DFT results

formula  symmetry  method  result  experiment
YPO4  P21/c  r2SCAN meta-GGA  V/N 11 A^3/atom  YPO4 (I41/amd): volume 11.94 Å³/atom (diffraction)
YTiSi  No. 129  r2SCAN+rVV10  formation energy per atom -0.8 eV per atom  -
La₂Te₂S  No. 62  r2SCAN+rVV10  theoretical density 6.10 g cm⁻³; formation energy with respect to competing phases 14 meV atom⁻¹; cohesive energy 5.41 eV per atom  -
Rb₂Al₂Sb₂O₇  No. 164  r2SCAN+rVV10  V/N 18 A^3/atom  -